crystal	symmetry	functional	ΔEf [eV atom⁻¹]	experimental value
ZrIr	Pm-3m	BEEF-vdW, with its ensemble's spread	-0.80	-
monoclinic ZrS₃	P2₁/m, no. 11	rVV10	-1.28	formation enthalpy -619.8 kJ/mol, or -1.606 eV/atom (powder, assessed value from Chemical Thermodynamics of Zirconium)
brownmillerite Ca₂Fe₂O₅	-	PBE+D3	-2.15	formation enthalpy -2130.1 kJ/mol (298 K)
monoclinic AlCl₃	C2/m, no. 12	optB88-vdW	-1.80	formation enthalpy -166.2 kcal/mol (298 K)